Computed values

HSE06+D3 predicts that rock salt terbium(III) nitride has a shear modulus of a randomly oriented polycrystal of 140 GPa, an isotropic Young's modulus of 336 GPa, an aggregate Poisson's ratio of 0.197, a C11 of 390 GPa, a C12 of 81.9 GPa and a C13 of 81.9 GPa.

revTPSS gives NaBH4 (P42/nmc) a shear modulus of a randomly oriented polycrystal of 10.6 GPa, an isotropic Young's modulus of 26.9 GPa and an aggregate Poisson's ratio of 0.266.

r²SCAN+rVV10 predicts that lithium strontium hexafluoroaluminate (LiSAF) has a shear modulus of a randomly oriented polycrystal of 32.4 GPa, an isotropic Young's modulus of 83.9 GPa, an aggregate Poisson's ratio of 0.296, a C11 of 109 GPa, a C12 of 43.1 GPa and a C13 of 51.3 GPa. Experimentally, it has a Young's modulus of 109 GPa (trigonal, 300 K).

vdW-DF-cx gives hexagonal La2O3 (P-3m1) a shear modulus of a randomly oriented polycrystal of 44.8 GPa, an isotropic Young's modulus of 120 GPa, an aggregate Poisson's ratio of 0.338, a C11 of 214 GPa, a C12 of 130 GPa and a C13 of 87.0 GPa.

DFT-r2SCAN predicts that scheelite-type calcium molybdenum oxide (I41/a) has a shear modulus of a randomly oriented polycrystal of 40.5 GPa, an aggregate Poisson's ratio of 0.293, a C11 of 150 GPa, a C12 of 64.7 GPa, a C13 of 49.8 GPa and a C44 of 36.7 GPa. When it is measured, the shear modulus is 40 GPa (tetragonal, single crystal, 298 K, Hill average of single-crystal constants, adiabatic, ultrasonic pulse), the Poisson's ratio is 0.286 (tetragonal, single crystal, 298 K, Hill average of single-crystal constants, adiabatic, ultrasonic pulse), the C11 is 144.7 GPa (single crystal), the C12 is 66.4 GPa (tetragonal, single crystal, 298 K), the C13 is 46.6 GPa (tetragonal, single crystal, 298 K) and the C44 is 36.9 GPa (tetragonal 4/m, single crystal).

DFT-PBEsol gives CsCl-type caesium iodide (Pm-3m) a shear modulus of a randomly oriented polycrystal of 7.91 GPa, an isotropic Young's modulus of 19.7 GPa, an aggregate Poisson's ratio of 0.244, a C11 of 24.9 GPa, a C12 of 6.8 GPa and a C13 of 6.8 GPa. In experiments on it, the shear modulus is 7.3 GPa (CsCl type), the Young's modulus is 18 GPa, the Poisson's ratio is 0.255 (CsCl type, 286 K, Hill average of single-crystal elastic constants, ultrasonic pulse), the C11 is 24.6 GPa (CsCl structure, 298 K, adiabatic) and the C12 is 6.59 GPa (CsCl type, single crystal, 286 K).

r²SCAN+rVV10 gives δ′-LiAl3 a shear modulus of a randomly oriented polycrystal of 50.5 GPa, an isotropic Young's modulus of 122 GPa, an aggregate Poisson's ratio of 0.211, a C11 of 148 GPa, a C12 of 32.1 GPa and a C13 of 32.1 GPa.

SCAN predicts that germanium-I has a shear modulus of a randomly oriented polycrystal of 54.1 GPa, an isotropic Young's modulus of 130 GPa, an aggregate Poisson's ratio of 0.201, a C11 of 125 GPa, a C12 of 46.1 GPa and a C13 of 46.1 GPa. When it is measured, the shear modulus is 54.8 GPa, the Young's modulus is 138 GPa, the Poisson's ratio is 0.207 (isotropic average of measured elastic constants), the C11 is 128.5 GPa (single crystal, 298 K, adiabatic) and the C12 is 47.9 GPa (single crystal, 293 K, ultrasonic).

rev-vdW-DF2 predicts that C15 ZrCr2 has a shear modulus of a randomly oriented polycrystal of 52.8 GPa, an isotropic Young's modulus of 145 GPa, an aggregate Poisson's ratio of 0.371, a C11 of 252 GPa, a C12 of 154 GPa and a C13 of 154 GPa.

SCAN gives bixbyite yttrium sesquioxide a shear modulus of a randomly oriented polycrystal of 67.5 GPa, an isotropic Young's modulus of 176 GPa, an aggregate Poisson's ratio of 0.304, a C11 of 224 GPa, a C12 of 112 GPa and a C13 of 112 GPa. Experiment gives it a shear modulus of 66.3 GPa (single crystal, 295 K, Brillouin spectroscopy), a Young's modulus of 173 GPa (cubic), a Poisson's ratio of 0.29 (ceramic, Raytran yttria), a C11 of 223.6 GPa (single crystal, 295 K, Brillouin spectroscopy) and a C12 of 112.4 GPa (single crystal, 295 K, Brillouin spectroscopy).

LAK gives fluorite ceric oxide a shear modulus of a randomly oriented polycrystal of 68.0 GPa, an isotropic Young's modulus of 181 GPa, an aggregate Poisson's ratio of 0.332, a C11 of 347 GPa, a C12 of 95.7 GPa and a C13 of 95.7 GPa. As measured, it has a shear modulus of 82.7 GPa (cubic fluorite, ceramic, ultrasonic shear sound speed and XRD density), a Young's modulus of 200 GPa (ceramic, 297 K), a Poisson's ratio of 0.3 (fluorite), a C11 of 403 GPa (fluorite, single crystal, 298 K) and a C12 of 105 GPa (Brillouin scattering).

DFT-PBE gives euclase (BeAlSiO4(OH)) a shear modulus of a randomly oriented polycrystal of 90.5 GPa, an isotropic Young's modulus of 224 GPa, an aggregate Poisson's ratio of 0.239, a C11 of 263 GPa, a C12 of 78.6 GPa and a C13 of 94.8 GPa.